Hf3AlN (hafnium aluminum nitride) (Cmcm), lead at the aluminum position (Pb_Al), 1 in every 6 substituted; DFT (r2SCAN); a: 3.316 Å; b: 11.43 Å; c-axis lattice parameter: 8.889 Å; mean distance between the dopant and its 8 nearest neighbours: 2.945 Å; per-atom volume change ΔV/V0: 1.339 %
ordered Cd0.8Zn0.2Se0.4Te0.6 (R3m); DFT (r2SCAN); a: 4.453 Å; c-axis lattice parameter: 54.66 Å; mass density: 5.602 g cm⁻³; average nearest-neighbour interatomic distance: 2.668 Å; shortest interatomic distance: 2.452 Å
half-Heusler MnNiSb (F-43m), palladium at the nickel position (Pd_Ni), 1 in every 8 substituted; DFT-PBEsol; a: 5.859 Å; mean distance between the dopant and its 8 nearest neighbours: 2.614 Å; per-atom volume change ΔV/V0: 2.032 %
HfPt2Cu (I4/mmm); DFT (r2SCAN); a: 3.993 Å; c-axis lattice parameter: 7.752 Å; mass density: 16.99 g cm⁻³; average nearest-neighbour interatomic distance: 2.782 Å; shortest interatomic distance: 2.782 Å
LiH3N3C3O3Cl (R3m); hybrid DFT (HSE06); a: 7.713 Å; c-axis lattice parameter: 10.07 Å [observed: a = 7.708, c = 9.448 Å (synchrotron powder X-ray diffraction)]
CaSn4Se5 (Immm), Bi substituting for Sn (site 2 of 2), 1 in 12; DFT (r2SCAN); a: 4.307 Å; b: 6.019 Å; c-axis lattice parameter: 21.12 Å; mean distance between the dopant and its 6 nearest neighbours: 2.995 Å; per-atom volume change ΔV/V0: 0.337 %
cubic O3SrTi (Pm-3m), zirconium at the strontium position (Zr_Sr), doped with 12.5% zirconium; DFT (r2SCAN) (remark: doubtful: the cells may differ in a second way, such as a distortion that only some of them made, so their differences needn't come from the stated change); a: 3.895 Å; mean distance between the dopant and its 12 nearest neighbours: 2.634 Å; per-atom volume change ΔV/V0: -0.882 %
ordered CuIn0.5Al0.5SSe (C2), arsenic at the selenium position (As_Se), 1 in every 10 substituted; DFT (r2SCAN); a: 7.822 Å; b: 11.09 Å; c-axis lattice parameter: 5.547 Å; mean distance between the dopant and its 4 nearest neighbours: 2.421 Å; per-atom volume change ΔV/V0: 0.092 %
Mg2Ge (magnesium germanide) (P4/nmm), aluminum at the magnesium position (Al_Mg) (12-fold site), 1 in every 16 substituted; DFT (r2SCAN); a: 4.206 Å; c-axis lattice parameter: 6.850 Å; mean distance between the dopant and its 12 nearest neighbours: 2.957 Å; per-atom volume change ΔV/V0: -0.693 %
AgGeTaO5 (C2/c), Mg substituting for Ag, 1 in 4; DFT (r2SCAN); a: 7.023 Å; b: 8.826 Å; c-axis lattice parameter: 7.486 Å; mean distance between the dopant and its 7 nearest neighbours: 2.395 Å; per-atom volume change ΔV/V0: -0.674 %
ordered In0.25Ga0.75As0.5Sb0.5 (Cm), tin at the arsenic position (Sn_As) (next to 3 Ga and 1 In), doped with 12.5% tin; DFT (r2SCAN); a: 14.13 Å; b: 4.264 Å; c-axis lattice parameter: 7.410 Å; mean distance between the dopant and its 4 nearest neighbours: 2.655 Å; per-atom volume change ΔV/V0: 1.219 %
CaSc2Zr3N6 (P-1); DFT (r2SCAN); a: 3.243 Å; b: 6.529 Å; c-axis lattice parameter: 7.276 Å
HfOsAs (P-62m); DFT-PBEsol; a: 6.509 Å; c-axis lattice parameter: 3.930 Å; mass density: 15.33 g cm⁻³; average nearest-neighbour interatomic distance: 2.585 Å; shortest interatomic distance: 2.505 Å
L12 MnNi3 (Pm-3m), tin at the nickel position (Sn_Ni), 1 in every 24 substituted; DFT (r2SCAN); a: 3.581 Å; mean distance between the dopant and its 12 nearest neighbours: 2.613 Å; per-atom volume change ΔV/V0: 2.756 %
Cr2MoVN4 (chromium molybdenum vanadium nitride) (P-6m2), aluminum at the chromium position (Al_Cr), doped with 25% aluminum; DFT (r2SCAN); a: 2.783 Å; c-axis lattice parameter: 10.41 Å; mean distance between the dopant and its 6 nearest neighbours: 1.993 Å; per-atom volume change ΔV/V0: 0.525 %
ordered Hf0.25Zr0.75SSe (P3); r2SCAN+D3(BJ); a: 7.436 Å; c-axis lattice parameter: 6.024 Å